crystal	space group	case	lab value	method	remark	result
Sb2 Sn2 Te5	No. 156	-	-	rev-vdW-DF2	-	volume 32.8 Å³ per atom
NaGe2N3	Cm	-	-	r²SCAN	-	density ρ 4.77 g/cm³; energy relative to the most stable decomposition products 39 meV per atom; energy of cohesion 4.17 eV atom⁻¹
FeSO4	Pnma	element: Fe	-	r2SCAN+U (U by linear response)	-	r2SCAN+U band gap (own U, no V) 5.80 eV
Br1 I2 Pd1	No. 5	-	-	r2SCAN+rVV10	-	magnetic moment 0.00 μ_B/atom
Ra3Fe4CrO12	C2	-	-	PBE+U	-	volume 17.6 Å³ per atom
K2NiF4-type Rb2NiF4	-	-	-	r2SCAN+U	-	E_AFM − E_FM at the same geometry -44.5 meV per magnetic atom; shift in FM stabilisation energy relative to antiparallel order for each 1% of volume expansion 1.04 meV per magnetic atom; (V_↑↑ − V_↑↓)/V_↑↓ 0.30 %; local moment size ratio m_FM/m_AFM 1.01; relative decrease in the AFM stabilization energy for a 1% volume expansion 2.3 %; stabilisation energy of antiparallel over parallel spin order on the same fixed structure 44 meV per magnetic atom
Mg3 N1 Sb1	No. 221	-	-	GGA-PBE	-	E_form -0.61 eV atom⁻¹
Pa3 Sb5 Ti1	No. 193	-	-	the learned potential PET-MAD, at its own relaxed structure and not DFT's	-	MLIP-relaxed volume 24.68 Å³ per atom; ML-potential energy of formation for structures optimised with the same potential -0.758 eV atom⁻¹; energy relative to competing phases from a machine-learning potential at its own optimized geometries -37 meV per atom
WSb2O6	P21/c	-	WSb2O6 (P-1): volume 14.04 Å³/atom (295 K, diffraction)	r2SCANh	-	volume 13.9 Å³ per atom
In1 Pd3	No. 221	-	-	r²SCAN	-	magnetic moment 0.00 μ_B/atom
Fe4 O12 Sr3 Tl1	No. 38	-	-	r2SCAN+U	the magnetic order is undecided	largest atomic magnetic moment 3.72 μ_B; μ_0M 0.37 T; magnitude of the spin polarisation of the Fermi-level density of states 33 %; energy of the lowest non-ferromagnetic order relative to the ferromagnetic state -11 meV per magnetic atom
Mn1 O3 Sc1	No. 14	-	-	r2SCAN+U	-	calculated smallest direct gap 1.09 eV
Mn1 O3 Pb1	No. 99	-	-	r2SCAN+U	-	magnetic moment 0.60 μ_B/atom
Cl3 Cs2 I2 V1	No. 65	-	-	r2SCAN+U+rVV10	-	volume 35.4 Å³ per atom
O2 Pd1	No. 164	-	-	r²SCAN	-	magnetic moment 0.00 μ_B/atom
La1 Na1 O4 Yb2	No. 139	-	-	HSE	-	calculated bandgap energy 1.19 eV
Cu1 Ga1 Mn1	No. 63	-	-	r²SCAN	-	volume 13.9 Å³ per atom
Cs3BO3	Cmcm	no spin	-	GGA-PBE	-	E_form -1.83 eV atom⁻¹
Cr2 Ti1	No. 166	-	-	r²SCAN	-	density ρ 6.35 g/cm³; energy relative to the most stable decomposition products 95 meV per atom; energy of cohesion 3.79 eV atom⁻¹; density of states at the Fermi energy 0.53 per eV per atom
H4 O4 Pb1 Zn1	No. 5	-	-	r2SCAN+rVV10	-	calculated bandgap energy 4.02 eV
F4 Rb2 Sr1	No. 64	-	-	r²SCAN	-	E_form -3.40 eV atom⁻¹
Al2 Ga2 La1	No. 139	-	-	r²SCAN	-	magnetic moment 0.00 μ_B/atom
Ca1 Cu4 Mg1 O8	No. 82	-	-	GGA-PBEsol	-	E_form -1.26 eV atom⁻¹
Cr1 Mn1 Se3 V1	No. 9	-	-	r²SCAN	-	energy relative to the most stable decomposition products 52 meV per atom